DFT results

GGA-PBEsol gives FeCo2Ni (space group P4/mmm) a magnetic moment of 1.65 μB/atom.
GGA-PBEsol predicts that β-Fe<sub>2</sub>PO<sub>5</sub> (space group I4<sub>1</sub>/amd, no. 141) (at 5 GPa) has a magnetic moment of 0.00 μB/atom.
GGA-PBEsol predicts that lithium magnesium manganese oxide (LiMg<sub>6</sub>MnO<sub>8</sub>) (space group P4/mmm, no. 123) has a magnetic moment of 0.25 μB/atom.
r²SCAN gives RuIrCo intermetallic (space group P3m1, no. 156) (+2% uniaxial strain along [11-20]) a magnetic moment of 0.00 μB/atom.
GGA-PBE predicts that Co<sub>2</sub>Cu<sub>2</sub>AsSb (space group P4mm, no. 99) (+1.5% uniaxial strain along [110], other dimensions held) has a magnetic moment of 0.10 μB/atom.
GGA-PBE predicts that double perovskite RuLa<sub>2</sub>LiO<sub>6</sub> (+1.5% uniaxial strain along [010], other dimensions held) (remark: not the ground state) has a magnetic moment of 0.30 μB/atom.
GGA-PBE predicts that CoAu3AgCd3 (space group P4mm) (-1.6% uniaxial strain along [001]) has a magnetic moment of 0.18 μB/atom.
Experimentally, PtCo (tetragonal, P4/mmm) at ambient pressure has a saturation moment per atom of 1.18 μB (low temperature). vdW-DF-C09 predicts that Bh PtCo (at 6 GPa) has a magnetic moment of 1.09 μB/atom.
SCAN predicts that FePd3Cu3Al (space group P-4m2) has a magnetic moment of 0.47 μB/atom.
GGA-PBEsol predicts that manganese zinc telluride (MnZnTe<sub>2</sub>) (space group P-4m2, no. 115) (remark: not the ground state) has a magnetic moment of 1.24 μB/atom.
GGA-PBE predicts that cobalt nickel fluoride (CoNiF<sub>4</sub>) (space group Cmmm, no. 65) (+3.6% biaxial strain in the (001) plane, other dimensions held) has a magnetic moment of 0.17 μB/atom.
r2SCAN+rVV10 predicts that strontium magnesium iron oxide (Sr<sub>3</sub>MgFe<sub>2</sub>O<sub>6</sub>) (space group P4/mmm, no. 123) has a magnetic moment of 0.62 μB/atom.
LAK predicts that strontium vanadium tin sulfide (Sr<sub>2</sub>VSnS<sub>6</sub>) (space group P-3m1, no. 164) (at 6 GPa) has a magnetic moment of 0.10 μB/atom.
GGA-PBEsol gives iron cobalt nickel boride (Fe<sub>2</sub>CoNiB<sub>4</sub>) (space group Pm, no. 6) a magnetic moment of 0.14 μB/atom.
LDA gives IrNi (space group P4/mmm) (on the lattice of CoNi) a magnetic moment of 0.00 μB/atom.
When CdCr2S4 (Fd-3m) is measured, the net moment is 0.857 μB/atom (at 2 K, by SQUID magnetometry, on a single crystal). GGA-PBE predicts that spinel cadmium chromium sulfide (+1.5% biaxial strain in the (001) plane) has a magnetic moment of 0.86 μB/atom.